DFT results

We ran r²SCAN on tetragonal CdAgY₄ (P4/mmm, no. 123) and found that its volume is 28 Å³ per atom.

When trigonal TaVP₂ (P3̄m1, no. 164) is calculated with GGA-PBEsol, the density of states within about 0.2 eV of the Fermi level is 0.504 states/eV per atom, the mean Fermi velocity is 2.660 10⁵ m/s, the shear modulus (Hill average) is 121.3 GPa, the Young's modulus (Hill average) is 302.5 GPa, the elastic constant C11 is 269.0 GPa and the elastic constant C12 is 119.9 GPa.

We ran PET-MAD-S 1.6 (machine-learned potential) on monoclinic CdZn₂HgTe₄ (Pm, no. 6) (remark: without LO-TO splitting) and found that its top optical phonon is 178 cm⁻¹.

We ran optPBE-vdW on tetragonal Cu₂AgI₄ (P4̄2m, no. 111) ((001) biaxial strain, ε = +2.4%) (remark: doubtful: the average over energy may be far from the value at the Fermi level itself, and can even change the other way) and found that its density of states within about 0.2 eV of the Fermi level is 0.809 states/eV per atom.

When orthorhombic Ag₃Mo (Pmmm, no. 47) is calculated with EAM (force field) (remark: doubtful: it relaxed to a cell whose proportions differ from the given one's by over 8%), the volume is 17 Å³ per atom.

When orthorhombic BiZn₃Sr₃Na₃As₂ (Imm2, no. 44) is calculated with r²SCAN (remark: doubtful), the mean electron mass is 0.26 electron masses.

When tetragonal MgAg₂I₄ (P4̄2m, no. 111) is calculated with DD-PBE0, the calculated band gap is 4.1 eV.

When trigonal GaIn₂AsSb₂ (P3m1, no. 156) ((0001) biaxial strain, ε = -0.75%) is calculated with HSE, the calculated band gap is 0.0 eV.

In experiments on AuTi3 (Pm-3n), the volume is 16.54 Å³/atom (diffraction). We ran r2SCAN-L on β-AuTi₃ (Pm3̄n, no. 223) and found that its volume is 17 Å³ per atom.

We ran optB88-vdW on tetragonal GaYLi₂Te₄ (I4̄, no. 82) (remark: doubtful: it includes the strain energy of another functional's geometry) and found that its energy of formation is -0.9 eV per atom.

We ran MACE-MPA-0 (machine-learned potential) on hexagonal AlAuZr (P6̄m2, no. 187) and found that its volume is 19 Å³ per atom.

When orthorhombic CuFrO₂ (Cmcm, no. 63) is calculated with PBEsol+U, the mean electronic relative permittivity is 4.264 and the long-wavelength refractive index (mean over directions) is 2.065.